Simulation summary

* Ca₄SnAs₇ in #8: HSE06 volume per atom 23.6 Å^3/atom
* ordered Ge₀.₄Sn₀.₆ in #160: SG4 volume per atom 29.7 Å^3/atom
* InB₅P₄As₂ in #156: PBEsol volume per atom 14.2 Å^3/atom
* Ta2TiMoP4 in P3m1: LDA volume per atom 14.8 Å^3/atom
* Ga₄NAs₃ in #8: GFN1-xTB (tight binding) volume per atom 20.8 Å^3/atom
* Sr3InPO3 in P63/mmc: r²SCAN+D4 volume per atom 24.1 Å^3/atom
* NiAsSe in Pmn21: TM volume per atom 16.7 Å^3/atom; vs experiment: NiAsSe (P213): volume = 16.66 Å³/atom (diffraction)
* Ba₂SrRuS₆ in #148: MACE-MPA-0 (machine-learned potential) (remark: not the ground state) volume per atom 26.4 Å^3/atom
* GeO2 in Ima2, -1% uniaxial strain along [100]: PET-OMat-S (machine-learned potential) volume per atom 20.0 Å^3/atom; vs experiment: unstrained GeO2 (P42/mnm): volume = 9.21 Å³/atom (diffraction)
* KNaMg2Si4O10F2 in C2/m, -4.5% uniaxial strain along [100]: PBEsol volume per atom 11.9 Å^3/atom; vs experiment: unstrained KNaMg2Si4O10F2 (C2/m): volume = 12.02 Å³/atom (diffraction)
* Cu₂Pt in #227: PBEsol volume per atom 12.4 Å^3/atom
* CdBe₃SeTe₃ in #38: HSE06 volume per atom 23.9 Å^3/atom
* Sr₃Ca₃As₄P₂ in #189: PET-OMAD-S (machine-learned potential) volume per atom 27.0 Å^3/atom
* MgZrPd2 in I4/mmm: r2SCAN volume per atom 17.3 Å^3/atom
* CdPbP₂ in #122: PBEsol+D3 volume per atom 25.7 Å^3/atom
* Cs₂PbZn₂Te₄ in #12: PBEsol volume per atom 35.3 Å^3/atom